First-principles data

| formula | symmetry | case | functional | remark | result | experimental value |
|---|---|---|---|---|---|---|
| InAu2Sb | Pm | -0.75% uniaxial strain along [010] | DFT-r2SCAN | - | lattice parameter a 4.179 angstrom; lattice parameter b 3.899 angstrom; c lattice constant 5.577 angstrom; volumetric mass density 11.84 g/cm^3; average nearest-neighbor distance ⟨d$_{NN}$⟩ 2.802 angstrom; d$_{min}$(Sb–first shell) 2.806 angstrom | - |
| barium ruthenium zinc oxide Ba$_{2}$RuZnO$_{6}$ | Fm$\bar{3}$m, no. 225 | -1% uniaxial strain along [111] | DFT-r2SCAN | not the ground state | lattice parameter a 8.055 angstrom; volumetric mass density 6.827 g/cm^3; average nearest-neighbor distance ⟨d$_{NN}$⟩ 2.125 angstrom; d$_{min}$(O–first shell) 1.926 angstrom; maximum distance from O to its first-shell neighbors 2.101 angstrom; ⟨ε$_{⊥}$⟩ 0.256 % | - |
| beryllium zinc mercury sulfide Be$_{2}$ZnHgS$_{4}$ | P$\bar{4}$2m, no. 111 | -1% biaxial strain in the (001) plane | DFT-r2SCAN | - | lattice parameter a 5.146 angstrom; c lattice constant 5.452 angstrom; volumetric mass density 4.742 g/cm^3; average nearest-neighbor distance ⟨d$_{NN}$⟩ 2.215 angstrom; d$_{min}$(Zn–first shell) 2.346 angstrom; maximum distance from Zn to its first-shell neighbors 2.346 angstrom | - |
| AlGa$_{2}$PSb$_{2}$ | Cm, no. 8 | - | DFT-r2SCAN | - | lattice parameter a 7.259 angstrom; lattice parameter b 4.194 angstrom; c lattice constant 10.30 angstrom; volumetric mass density 4.669 g/cm^3; average nearest-neighbor distance ⟨d$_{NN}$⟩ 2.510 angstrom; mean separation ⟨d⟩ between aluminum and its 4 closest neighbors 2.623 angstrom | - |
| rubidium sodium silver oxide RbNa$_{2}$AgO$_{2}$ | Pnnm, no. 58 | - | DFT-r2SCAN | - | lattice parameter a 5.643 angstrom; lattice parameter b 10.04 angstrom; c lattice constant 3.996 angstrom; volumetric mass density 3.981 g/cm^3; average nearest-neighbor distance ⟨d$_{NN}$⟩ 2.257 angstrom; mean separation ⟨d⟩ between oxygen and its 4 closest neighbors 2.222 angstrom | - |
| BaAg$_{2}$SiS$_{2}$Te$_{2}$ | C2, no. 5 | - | DFT-HSE06 | - | lattice parameter a 9.901 angstrom; lattice parameter b 8.392 angstrom; c lattice constant 7.159 angstrom; volumetric mass density 5.177 g/cm^3; average nearest-neighbor distance ⟨d$_{NN}$⟩ 2.498 angstrom; conventional unit-cell parameter β 130.9 degrees | - |
| Cd$_{3}$Zn$_{3}$SeTe$_{5}$ | P3m1, no. 156 | - | DFT-HSE06 | - | lattice parameter a 4.430 angstrom; c lattice constant 21.98 angstrom; volumetric mass density 5.559 g/cm^3; average nearest-neighbor distance ⟨d$_{NN}$⟩ 2.686 angstrom; d$_{min}$(Se–first shell) 2.476 angstrom; maximum distance from Se to its first-shell neighbors 2.642 angstrom | - |
| lithium iridium sulfide LiIrS$_{2}$ | P$\bar{3}$m1, no. 164 | - | DFT-r2SCAN | - | lattice parameter a 3.619 angstrom; c lattice constant 5.594 angstrom; volumetric mass density 6.892 g/cm^3; average nearest-neighbor distance ⟨d$_{NN}$⟩ 2.461 angstrom | - |
| Sn$_{5}$GeSi$_{3}$C | Cm, no. 8 | -1.5% biaxial strain in the (001) plane | DFT-r2SCAN | - | lattice parameter a 21.15 angstrom; lattice parameter b 4.061 angstrom; c lattice constant 5.906 angstrom; volumetric mass density 5.177 g/cm^3; average nearest-neighbor distance ⟨d$_{NN}$⟩ 2.384 angstrom; d$_{min}$(Si–first shell) 2.379 angstrom | - |
| palladium diantimonide | Pnnm, no. 58 | -2.4% uniaxial strain along [010] | DFT-r2SCAN | - | lattice parameter a 5.443 angstrom; lattice parameter b 6.423 angstrom; c lattice constant 4.067 angstrom; volumetric mass density 8.175 g/cm^3; average nearest-neighbor distance ⟨d$_{NN}$⟩ 2.636 angstrom; d$_{min}$(Sb–first shell) 2.636 angstrom | unstrained PdSb2 (pyrite, Pa-3): density = 8.625 g/cm³ (298 K) |
| AlBNP | Pmc2$_{1}$, no. 26 | +3% biaxial strain in the (100) plane | DFT-r2SCAN | - | lattice parameter a 3.181 angstrom; lattice parameter b 5.885 angstrom; c lattice constant 5.170 angstrom; volumetric mass density 2.840 g/cm^3; average nearest-neighbor distance ⟨d$_{NN}$⟩ 1.798 angstrom; d$_{min}$(Al–first shell) 1.920 angstrom | - |
| iron aluminum silicide Fe$_{5}$Al$_{4}$Si | P4/mmm, no. 123 | +1.5% biaxial strain in the (110) plane | DFT-PBEsol | - | lattice parameter a 2.822 angstrom; c lattice constant 14.38 angstrom; volumetric mass density 6.020 g/cm^3; average nearest-neighbor distance ⟨d$_{NN}$⟩ 2.426 angstrom; d$_{min}$(Fe–first shell) 2.363 angstrom; maximum distance from Fe to its first-shell neighbors 2.960 angstrom | - |
| RbK2ScCl6 | #148 | uniaxial strain ∥ [11-20]: +1% | DFT-r2SCAN | - | lattice parameter a 7.844 angstrom; c lattice constant 17.99 angstrom; volumetric mass density 2.173 g/cm^3; average nearest-neighbor distance ⟨d$_{NN}$⟩ 2.700 angstrom; d$_{min}$(Cl–first shell) 2.500 angstrom; maximum distance from Cl to its first-shell neighbors 2.505 angstrom | - |
| stannite Cu$_{2}$ZnSiTe$_{4}$ | I$\bar{4}$2m, no. 121 | +1.5% uniaxial strain along [110] | DFT-r2SCAN | - | lattice parameter a 6.023 angstrom; c lattice constant 11.80 angstrom; volumetric mass density 5.671 g/cm^3; average nearest-neighbor distance ⟨d$_{NN}$⟩ 2.574 angstrom; d$_{min}$(Zn–first shell) 2.674 angstrom; maximum distance from Zn to its first-shell neighbors 2.691 angstrom | unstrained Cu2ZnSiTe4 (stannite, I-42m): density = 5.77 g/cm³ (300 K, X-ray); unstrained Cu2ZnSiTe4 (tetragonal, I-42m): a = 5.98, c = 11.78 Å |
| B$_{3}$N$_{2}$As | I$\bar{4}$m2, no. 119 | at 2.5 GPa | DFT-r2SCAN | - | lattice parameter a 2.836 angstrom; c lattice constant 12.11 angstrom; volumetric mass density 4.615 g/cm^3; average nearest-neighbor distance ⟨d$_{NN}$⟩ 1.701 angstrom; d$_{min}$(B–first shell) 1.651 angstrom; maximum distance from B to its first-shell neighbors 1.653 angstrom | - |
| scandium indium gallium nitride ScIn$_{2}$Ga$_{2}$N$_{5}$ | Imm2, no. 44 | - | DFT-r2SCAN | - | lattice parameter a 3.366 angstrom; lattice parameter b 3.372 angstrom; c lattice constant 23.94 angstrom; volumetric mass density 5.918 g/cm^3; average nearest-neighbor distance ⟨d$_{NN}$⟩ 2.035 angstrom | - |
| Al3NP2 | P3m1 | at 5 GPa | DFT-HSE06 | - | lattice parameter a 3.546 angstrom; c lattice constant 8.867 angstrom; volumetric mass density 2.698 g/cm^3; average nearest-neighbor distance ⟨d$_{NN}$⟩ 2.101 angstrom; d$_{min}$(P–first shell) 2.250 angstrom; maximum distance from P to its first-shell neighbors 2.312 angstrom | - |
| strontium hafnium sulfide Sr$_{2}$HfS$_{4}$ | Pbam, no. 55 | -1% uniaxial strain along [010] | DFT-r2SCAN | - | lattice parameter a 7.365 angstrom; lattice parameter b 11.82 angstrom; c lattice constant 4.002 angstrom; volumetric mass density 4.593 g/cm^3; average nearest-neighbor distance ⟨d$_{NN}$⟩ 2.658 angstrom; d$_{min}$(S–first shell) 2.500 angstrom | - |
| yttrium silver selenide YAgSe$_{2}$ | C2/m, no. 12 | +1% biaxial strain in the (010) plane | DFT-r2SCAN | - | lattice parameter a 15.73 angstrom; lattice parameter b 4.164 angstrom; c lattice constant 7.290 angstrom; volumetric mass density 5.536 g/cm^3; average nearest-neighbor distance ⟨d$_{NN}$⟩ 2.709 angstrom; d$_{min}$(Y–first shell) 2.869 angstrom | unstrained YAgSe2 (orthorhombic, AgErSe2 type, P212121): density = 5.79 g/cm³ (X-ray density) |
| Li$_{2}$InAlSeS$_{3}$ | P1, no. 1 | - | DFT-HSE06 | - | lattice parameter a 5.681 angstrom; lattice parameter b 5.738 angstrom; c lattice constant 6.727 angstrom; volumetric mass density 3.112 g/cm^3; average nearest-neighbor distance ⟨d$_{NN}$⟩ 2.349 angstrom; d$_{min}$(Li–first shell) 2.428 angstrom | - |
| elpasolite Cs$_{2}$NaInBr$_{6}$ | - | - | DFT-r2SCAN | - | lattice parameter a 11.17 angstrom; volumetric mass density 4.204 g/cm^3; average nearest-neighbor distance ⟨d$_{NN}$⟩ 2.961 angstrom | - |
| cesium rubidium telluride Cs$_{3}$RbTe$_{2}$ | P$\bar{4}$m2, no. 115 | at 0.5 GPa | DFT-r2SCAN | - | lattice parameter a 6.188 angstrom; c lattice constant 8.747 angstrom; volumetric mass density 3.666 g/cm^3; average nearest-neighbor distance ⟨d$_{NN}$⟩ 3.778 angstrom; mean bond length between the Te site and its 8 nearest neighbours 3.789 angstrom | - |
| intermetallic HfIrRhSn | I$\bar{4}$m2, no. 119 | - | DFT-r2SCAN | - | lattice parameter a 4.227 angstrom; c lattice constant 7.516 angstrom; volumetric mass density 14.65 g/cm^3; average nearest-neighbor distance ⟨d$_{NN}$⟩ 2.828 angstrom | - |
| silver hafnium vanadium oxide AgHfVO$_{5}$ | C2/c, no. 15 | - | DFT-PBEsol | - | lattice parameter a 7.764 angstrom; lattice parameter b 8.612 angstrom; c lattice constant 7.807 angstrom; volumetric mass density 5.960 g/cm^3; average nearest-neighbor distance ⟨d$_{NN}$⟩ 1.847 angstrom; conventional unit-cell parameter β 117.0 degrees | - |
| SnTi$_{2}$S$_{5}$Se | Cm, no. 8 | - | r2SCAN+rVV10 | - | lattice parameter a 13.41 angstrom; lattice parameter b 3.532 angstrom; c lattice constant 8.448 angstrom; volumetric mass density 3.910 g/cm^3; average nearest-neighbor distance ⟨d$_{NN}$⟩ 2.424 angstrom; conventional unit-cell parameter β 105.5 degrees | - |
| hafnium platinum silicide HfPtSi | Pnma, no. 62 | - | DFT-r2SCAN | - | lattice parameter a 6.559 angstrom; lattice parameter b 3.884 angstrom; c lattice constant 7.518 angstrom; volumetric mass density 13.93 g/cm^3; average nearest-neighbor distance ⟨d$_{NN}$⟩ 2.553 angstrom | a = 6.549, b = 3.883, c = 7.506 Å (diffraction, on the paper's own axes) |
| CaIrB | P-6m2 | - | DFT-r2SCAN | - | lattice parameter a 3.580 angstrom; c lattice constant 4.530 angstrom; volumetric mass density 8.032 g/cm^3; average nearest-neighbor distance ⟨d$_{NN}$⟩ 2.400 angstrom | - |
| Co4Ni | Immm | +2.4% biaxial strain in the (100) plane | DFT-r2SCAN | - | lattice parameter a 2.435 angstrom; lattice parameter b 3.590 angstrom; c lattice constant 12.69 angstrom; volumetric mass density 8.818 g/cm^3; average nearest-neighbor distance ⟨d$_{NN}$⟩ 2.435 angstrom; d$_{min}$(Ni–first shell) 2.435 angstrom | - |
| Be$_{2}$Sn$_{2}$P$_{3}$As | C2, no. 5 | +2.4% biaxial strain in the (001) plane | DFT-r2SCAN | - | lattice parameter a 12.53 angstrom; lattice parameter b 5.590 angstrom; c lattice constant 5.397 angstrom; volumetric mass density 4.160 g/cm^3; average nearest-neighbor distance ⟨d$_{NN}$⟩ 2.309 angstrom; d$_{min}$(As–first shell) 2.294 angstrom | - |
| dilithium oxide | Fm$\bar{3}$m, no. 225 | - | DFT-HSE06 | - | lattice parameter a 4.566 angstrom; volumetric mass density 2.084 g/cm^3; average nearest-neighbor distance ⟨d$_{NN}$⟩ 1.977 angstrom; mean separation ⟨d⟩ between lithium and its 4 closest neighbors 1.977 angstrom | a = 4.61 Å (300 K, neutron diffraction), density = 2.013 g/cm³ (given as specific gravity) |
| calcium gallium aluminum sulfide CaGaAlS$_{4}$ | Cmcm, no. 63 | - | DFT-r2SCAN | - | lattice parameter a 7.548 angstrom; lattice parameter b 11.31 angstrom; c lattice constant 7.468 angstrom; volumetric mass density 2.760 g/cm^3; average nearest-neighbor distance ⟨d$_{NN}$⟩ 2.342 angstrom; mean separation ⟨d⟩ between sulfur and its 2 closest neighbors 2.280 angstrom | - |
| SnSiGe$_{2}$ | Pmm2, no. 25 | - | DFT-r2SCAN | - | lattice parameter a 4.114 angstrom; lattice parameter b 4.133 angstrom; c lattice constant 5.860 angstrom; volumetric mass density 4.867 g/cm^3; average nearest-neighbor distance ⟨d$_{NN}$⟩ 2.492 angstrom; d$_{min}$(Si–first shell) 2.451 angstrom | - |